Computed values

Calculations on Pt5Se6Te4 in P3m1 (+1.5% uniaxial strain along [11-20]) with HSE06+D3(BJ) yield a computed band gap of 0.0 eV.
With HSE06, we obtain for Mo2RhCo in Pmmm (+3.6% uniaxial strain along [001], other dimensions held) (remark: without LO-TO splitting) an ω_max(Γ) of 222 cm-1.
With PET-OMAD-S (machine-learned potential), we obtain for Ge5 S1 Se1 Te3 in #8 (-2% (001) biaxial strain) a lowest optical phonon frequency at Γ (imaginary shown as negative) of 45.20 cm-1.
With PBEsol, we obtain for Mn1 O6 Sn2 Zn1 in #146 a net magnetic moment μ of 0.5 μ_B/atom.
Calculations on Cd1 Cl6 P1 Tl1 in #149 with MACE-MPA-0 (machine-learned potential) yield a lowest optical phonon frequency at Γ (imaginary shown as negative) of -43.41 cm-1.
With LDA (VWN), we obtain for Lu1 P2 Ta1 in #194 a computed band gap of 0.0 eV.
With PBEsol, we obtain for Al2 S1 Te1 in #160 a lowest optical phonon frequency at Γ (imaginary shown as negative) of 109.4 cm-1.
Calculations on Fe2 Si1 in #164 (-0.5% (0001) biaxial strain) with TM yield a V/N of 10 A^3/atom.
With PBEsol, we obtain for Al1 Cu1 Mg2 Se4 in #121 a computed band gap of 1.4 eV.
Calculations on Cr2 V1 in #12 with MS-B86bl yield an electronic density of states near the Fermi level (within about 0.2 eV) of 0.584 states/eV per atom.
With mBJ, we obtain for Al1 B1 N2 in #115 (-4.5% [100] uniaxial strain) a computed band gap of 3.6 eV.
With PBEsol, we obtain for N2 W1 Zn1 in #194 (remark: doubtful: the gap is so narrow that the bands may be inverted) an electron effective mass of 0.44 mₑ.
With BLYP, we obtain for Ag1 Ba1 Zr1 in #129 (remark: doubtful: it relaxed to a cell whose proportions differ from the given one's by over 8%) a V/N of 33 A^3/atom.
Calculations on Ga4GeSb2Te in I-42m with PBEsol yield a lowest optical phonon frequency at Γ (imaginary shown as negative) of 52.18 cm-1, a mean κ_lat (T = 300 K) of 11.63 W/mK, a phonon thermal conductivity κph in the plane normal to c at 300 K of 11.80 W/mK, a lattice thermal conductivity in the c direction at 300 K of 11.29 W/mK and an isotropic average of the lattice thermal conductivity tensor at 300 K in the absence of isotopic disorder of 11.84 W/mK.
With rev-vdW-DF2, we obtain for Al3 Nb2 Ta1 Ti3 W3 in #35 (remark: doubtful: it includes the strain energy of another functional's geometry) a heat of formation of -0.2 eV per atom.
With PET-OMat-S+D3(BJ) (machine-learned potential), we obtain for InN in F-43m (+1.6% biaxial strain in the (001) plane) (remark: without LO-TO splitting) an ω_max(Γ) of 445 cm-1. Experimentally, InN (F-43m) has a highest zone-centre phonon of 457 cm⁻¹ (film, Raman scattering).